Simulation summary

r2SCAN meta-GGA run on ZrMn₂SiC [Cmcm, No. 63] finished: cell volume per atom = 12.8 Å3/atom
r2SCAN+rVV10 run on Rb₂AuInI₆ [P1, No. 1] finished: cell volume per atom = 43.7 Å3/atom
r2SCAN meta-GGA run on MnRhPdPt [Pmmm, No. 47] finished: cell volume per atom = 14.5 Å3/atom
r2SCAN+U run on CoFePaO₆ [P4₂nm, No. 102] finished: cell volume per atom = 11.5 Å3/atom
r2SCAN meta-GGA run on Fe₂Pt₃Zn [P4/mmm, No. 123] finished: cell volume per atom = 14.0 Å3/atom
r2SCAN+rVV10 run on Ra₄SbBr₄ [C2/m, No. 12] finished: cell volume per atom = 46.2 Å3/atom
r2SCAN+U run on Na₅LiNi₂(CO₃)₂(PO₄)₂ [Pm, No. 6] finished: cell volume per atom = 11.2 Å3/atom
r2SCAN+rVV10 run on C₁₄H₁₆N₂ [P2₁/c, No. 14] finished: cell volume per atom = 8.4 Å3/atom
r2SCAN meta-GGA run on La₂NiPtP₂ [P6̄m2, No. 187] finished: cell volume per atom = 20.3 Å3/atom
r2SCAN meta-GGA run on GdGa₆ [P4/nbm, No. 125] finished: cell volume per atom = 19.1 Å3/atom
r2SCAN meta-GGA run on MgPt₂Ga [P4/mmm, No. 123] finished: cell volume per atom = 14.9 Å3/atom
r2SCAN+rVV10 run on NaC₁₀NF₁₄ [P1̄, No. 2] finished: cell volume per atom = 11.2 Å3/atom; vs observed: volume 11.76 Å³/atom (100 K, diffraction)
r2SCAN+U run on KCoCl₃ [P6₃/mmc, No. 194] finished: cell volume per atom = 24.7 Å3/atom
r2SCAN meta-GGA run on SrInF₅ [C2/c, No. 15] finished: cell volume per atom = 12.7 Å3/atom
r2SCAN meta-GGA run on Ba₂BiVO₆ [Cmc2₁, No. 36] finished: cell volume per atom = 18.9 Å3/atom
r2SCAN+U run on LiYMo3O8 [P3m1] finished: cell volume per atom = 12.3 Å3/atom
r2SCAN meta-GGA run on YBi2ScO6 [R3] finished: cell volume per atom = 14.8 Å3/atom
r2SCAN meta-GGA run on YPd₂Ga₃ [Cmcm, No. 63] finished: cell volume per atom = 17.7 Å3/atom
r2SCAN meta-GGA run on Ca₆PuO₈ [Fm3̄m, No. 225] finished: cell volume per atom = 15.0 Å3/atom
r2SCAN meta-GGA run on Pd2Pt3Ag [P-3m1] finished: cell volume per atom = 15.4 Å3/atom
r2SCAN meta-GGA run on Ca₃AuSn₃ [C2/m, No. 12] finished: cell volume per atom = 27.6 Å3/atom
r2SCAN+rVV10 run on Tl₃La₂NdTe₆ [C2/m, No. 12] finished: cell volume per atom = 36.8 Å3/atom
r2SCAN meta-GGA run on Mg₈In₂Ga [C2/m, No. 12] finished: cell volume per atom = 21.7 Å3/atom
r2SCAN meta-GGA run on Am(CO₃)F [P6̄2m, No. 189] finished: cell volume per atom = 11.8 Å3/atom